DFT results

At the mBEEF level, GaPt₂Mg₄Ge (P6̄m2, no. 187) shows a N(E) within ~0.2 eV of EF of 0.158 states/eV per atom.

According to WC, TiNb9 (P4/mmm) has a N(E) within ~0.2 eV of EF of 1.652 states/eV per atom.

At the DFT-HSE06 level, ordered YP₀.₂As₀.₈ (Immm, no. 71) shows a N(E) within ~0.2 eV of EF of 0.056 states/eV per atom.

According to DFT-PBEsol, Sr2InBi5 (Cmmm) has a N(E) within ~0.2 eV of EF of 0.644 states/eV per atom.

According to DFT-HSE06, ordered Pb₃Si₀.₅Ge₀.₅O (P4/mmm, no. 123) (at the lattice parameters of Ca₆SiGeO₂) has a N(E) within ~0.2 eV of EF of 0.133 states/eV per atom.

According to GAM, Au4Si (P4/nmm) has a N(E) within ~0.2 eV of EF of 0.342 states/eV per atom.

According to DFT-HSE06, CdCu₄Ti (F4̄3m, no. 216) (at the lattice parameters of ZrCu₄Cd) has a N(E) within ~0.2 eV of EF of 0.250 states/eV per atom, an arithmetic mean of the Voigt and Reuss shear moduli of 44.17 GPa, an aggregate Young's modulus Y (VRH) of 114.8 GPa, an elastic tensor component C11 of 150.1 GPa, an elastic tensor component C12 of 67.75 GPa and an elastic tensor component C44 of 46.29 GPa.

According to TM, AlBSb₂ (R3m, no. 160) has a N(E) within ~0.2 eV of EF of 0.035 states/eV per atom.

At the LDA+SOC level, Bi₄MgPd₃Sr₂ (P4̄m2, no. 115) (remark: doubtful) shows a N(E) within ~0.2 eV of EF of 0.359 states/eV per atom.

At the DFT-PBEsol level, InGaAsSb (P3m1) shows a N(E) within ~0.2 eV of EF of 0.116 states/eV per atom.

According to DFT-HSE06, NbCu3 (Pm-3m) has a N(E) within ~0.2 eV of EF of 0.444 states/eV per atom and a spin polarization near the Fermi level of -48.11 %.

At the MS0 level, IrTi₂Ge₂ (P4/mbm, no. 127) shows a N(E) within ~0.2 eV of EF of 0.517 states/eV per atom.

According to DFT-r2SCAN, W₂B₃ (Imm2, no. 44) (+0.5% biaxial strain parallel to (100)) has a N(E) within ~0.2 eV of EF of 0.253 states/eV per atom, an E(ε) − E(0) of 1.019 meV atom⁻¹ and a direction-averaged in-plane stress σip (positive for tension) of 3.454 GPa.

According to DFT-r2SCAN, TaLa₂MgO₆ (R3̄, no. 148) (-1% biaxial strain parallel to (112̄0)) has a N(E) within ~0.2 eV of EF of 0.396 states/eV per atom, an E(ε) − E(0) of 2.421 meV atom⁻¹ and a direction-averaged in-plane stress σip (positive for tension) of -2.981 GPa.

According to DFT-PBEsol, Fe₃Cr (Pmmn, no. 59) has a N(E) within ~0.2 eV of EF of 1.313 states/eV per atom, an arithmetic mean of the Voigt and Reuss shear moduli of 172.3 GPa, an aggregate Young's modulus Y (VRH) of 436.5 GPa, a VRH Poisson's ratio of 0.266, a vL (polycrystal) of 7.764 km/s and a transverse sound velocity vt of the polycrystalline aggregate of 4.381 km/s.

According to rev-vdW-DF2, GaIn₄N₄Sb (R3m, no. 160) has a N(E) within ~0.2 eV of EF of 0.144 states/eV per atom.

At the DFT-PBEsol level, Cd3SnMgSe5 (R3m) shows a N(E) within ~0.2 eV of EF of 0.101 states/eV per atom.

At the DFT (LDA) level, Nb2MoS2Se4 (P3m1) (+1.2% uniaxial strain along [11-20]) shows a N(E) within ~0.2 eV of EF of 0.618 states/eV per atom.

According to DFT-PBEsol, IrBa₂O₄ (I4/mmm, no. 139) has a N(E) within ~0.2 eV of EF of 0.511 states/eV per atom.

According to DFT-PBEsol, MnFe3Co3Pt (Pmm2) (+0.8% biaxial strain in the (010) plane) has a N(E) within ~0.2 eV of EF of 0.884 states/eV per atom, a spin polarization near the Fermi level of -10.08 %, a largest local spin magnetic moment μ_spin of 2.769 μ_B, an E(ε) − E(0) of 1.740 meV atom⁻¹ and a direction-averaged in-plane stress σip (positive for tension) of 3.031 GPa.

According to DFT-PBEsol, Al₃CoTa₂ (R3̄m, no. 166) has a N(E) within ~0.2 eV of EF of 0.791 states/eV per atom.

At the BLYP level, Ni₂Ir₃Mo₅ (Cm, no. 8) (at a pressure of 10 GPa) shows a N(E) within ~0.2 eV of EF of 0.872 states/eV per atom.

At the OFR2 level, Al₂CoPd₆ (Fmmm, no. 69) shows a N(E) within ~0.2 eV of EF of 0.413 states/eV per atom, a spin polarization near the Fermi level of -23.08 % and a largest local spin magnetic moment μ_spin of 1.996 μ_B.

According to DFT-HSE06, InBi (P4/nmm) (+2.4% biaxial strain in the (110) plane) (remark: doubtful: the k-mesh, or the interpolation on it, may be too coarse) has a N(E) within ~0.2 eV of EF of 0.127 states/eV per atom.

At the r²SCAN+SOC level, Fe3Ge (Pm-3m) (+3% biaxial strain in the (001) plane) shows a N(E) within ~0.2 eV of EF of 0.411 states/eV per atom, a largest local spin magnetic moment μ_spin of 2.752 μ_B and a largest absolute orbital contribution to an atom's magnetic moment of 0.060 μ_B. In experiments on unstrained Fe3Ge (Pm-3m), the ordered moment is 2.2 μB (for Fe, magnetization and Mossbauer spectroscopy).

According to r²SCAN-L, AlAgCoTi (I4̄m2, no. 119) has a N(E) within ~0.2 eV of EF of 0.938 states/eV per atom and an average Fermi velocity of 2.238 10⁵ m/s.

At the DFT-r2SCAN level, Sc₂SbS (R3̄m, no. 166) (at the lattice parameters of Sc₂BiS) shows a N(E) within ~0.2 eV of EF of 0.472 states/eV per atom, an average Fermi velocity of 4.642 10⁵ m/s, an arithmetic mean of the Voigt and Reuss shear moduli of 49.30 GPa, an aggregate Young's modulus Y (VRH) of 120.8 GPa, an elastic tensor component C11 of 128.8 GPa and an elastic tensor component C12 of 34.31 GPa.

At the DFT-HSE06 level, Pt₂SrSiGe (I4mm, no. 107) shows a N(E) within ~0.2 eV of EF of 0.412 states/eV per atom.

According to WC, Pb₃Au₄La (P4/mmm, no. 123) (remark: doubtful) has a N(E) within ~0.2 eV of EF of 0.369 states/eV per atom.

At the WC level, CoRuGe₂Si₂ (R3̄m, no. 166) shows a N(E) within ~0.2 eV of EF of 0.341 states/eV per atom.

According to revTPSS, InMnNb₂ (P4/mmm, no. 123) (-0.5% biaxial strain parallel to (001)) has a N(E) within ~0.2 eV of EF of 0.729 states/eV per atom and an average Fermi velocity of 3.662 10⁵ m/s.

At the DFT-PBEsol level, TiCuB (P-3m1) (+3% biaxial strain in the (0001) plane) (remark: doubtful: the average over energy may be far from the value at the Fermi level itself, and can even change the other way) shows a N(E) within ~0.2 eV of EF of 0.432 states/eV per atom.